Calculated properties

formula; symmetry; system; theory; remark; static dielectric constant; experimental value
potassium azide (KN3); R-3m, No. 166; -; DFT (PBEsol); -; 4; KN3 (I4/mcm): static permittivity = 6.9
rock-salt barium sulfide; -; -; DFT (PBEsol); -; 15; static permittivity = 11.3
MgIn2GeN4; I-4; -; DFT (PBEsol); doubtful; 12; -
Na2LiRh3O6; C2/m; -; DFT (PBEsol); -; 19; -
zinc-blende CdTe; F-43m; -; DFT (PBEsol); doubtful; 13; static permittivity = 10.2 (zincblende, 300 K)
delafossite CuAlO2; R-3m; at 4 GPa; DFT (PBEsol); -; 9; CuAlO2 (R-3m) at ambient pressure: static permittivity = 5.5 (single crystal, along c, polarized infrared reflectance)
ordered NaI0.25Br0.75; Pm-3m, No. 221; -; DFT-LDA; -; 7; -
YScN2; P3m1; -; DFT (PBEsol); -; 17; -
Na7LiSe4; P-43m; -; DFT (PBEsol); -; 8; -
SrCaZnN2; Cmcm, No. 63; -; DFT (PBEsol); doubtful; 20; -
BSb; F-43m; -; DFT (PBEsol); -; 12; -
BeZn2S3; P3m1, No. 156; -; DFT (PBEsol); -; 9; -
ScInN2; R3m; -; DFT (PBEsol); -; 13; -
HgBe2S3; P3m1; -; DFT (PBEsol); doubtful; 12; -
cubic gallium phosphide; -; -; DFT (PBEsol); -; 13; static permittivity = 11.1 (cubic)
ScInYN3; P3m1, No. 156; -; DFT (PBEsol); -; 45; -
RbKMg2F6; Fm-3m; -; DFT (PBE); -; 7; -
LiBeSb; P4/nmm, No. 129; -; DFT (PBEsol); doubtful; 17; -
KCdP; P4/nmm, No. 129; -; DFT (PBEsol); doubtful; 17; -
lithium aluminate (LiAlO2); R-3m, No. 166; on the lattice of LiRhO2; DFT (PBEsol); -; 24; -
lead metatantalate (PbTa2O6); P-31m, No. 162; -; DFT (PBEsol); -; 33; PbTa2O6 (orthorhombic): static permittivity = 300 (ceramic, 298 K, small-signal, approximate)
ScInAl2N4; R3m; -; DFT (PBEsol); -; 32; -
KSnP; P63mc, No. 186; -; DFT (PBEsol); doubtful; 12; -
chalcopyrite lithium gallium selenide; -; -; DFT (PBEsol); -; 9; -
BaCd3F8; Pm-3m; -; DFT-LDA; -; 9; -
half-Heusler TiCoAs; -; -; DFT (PBEsol); -; 29; -
B4PN3; P-43m, No. 215; -; DFT (PBEsol); -; 8; -
Cs2SnBr4Cl2; I4/mmm, No. 139; -; DFT (PBEsol); -; 7; -
rock-salt magnesium selenide; Fm-3m, No. 225; -; DFT (PBEsol); -; 17; -
Al3PN2; Cmc21, No. 36; -; DFT (PBEsol); -; 12; -
ordered AlSb0.25As0.75; P-43m, No. 215; -; DFT (PBEsol); doubtful; 12; -
YGaN2; P3m1, No. 156; -; DFT (PBEsol); doubtful; 14; -